| Formula | Symmetry | Method | Volume [Å³ per atom] | measured |
|---|---|---|---|---|
| CsAuSb | #63 | HSEsol | 40 | - |
| SrFe$_2$O$_3$Cl$_2$ | #71 | r2SCAN+U | 17 | - |
| Sr2LuBiO6 | P21/c | DFT (PBE) | 15 | - |
| manganese iodide | #164 | HSE06 hybrid DFT | 38 | - |
| cesium tetrachloroaluminate | #88 | r2SCAN+rVV10 | 33 | CsAlCl4 (Pnma): volume = 32.35 Å³/atom (diffraction) |
| lead praseodymium telluride (Pb₄PrTe₅) | R3̄m, #166 | r2SCAN meta-GGA | 35 | - |
| LiMnCrF$_6$ | #146 | r2SCAN meta-GGA | 12 | - |
| CrSCl | F-43m | r2SCAN+rVV10 | 20 | - |
| SrMoN$_2$ | #194 | r2SCAN meta-GGA | 12 | - |
| yavapaiite-type BaMo(PO$_4$)$_2$ | - | r2SCAN meta-GGA | 14 | volume = 14.06 Å³/atom (diffraction) |
| BaAc$_2$Th$_2$O$_8$ | #166 | r2SCAN meta-GGA | 17 | - |
| NaNi$_2$AlO$_6$ | #13 | r2SCAN+rVV10 | 11 | - |
| LiSiON | #31 | r2SCAN meta-GGA | 10 | - |
| Cs$_2$LiInF$_6$ | #225 | PBE0 | 17 | - |
| NaCrCl$_3$ | #9 | r2SCAN+rVV10 | 22 | - |
| Pb$_3$O$_2$(TeO$_3$) | #36 | DFT (PBE) | 24 | - |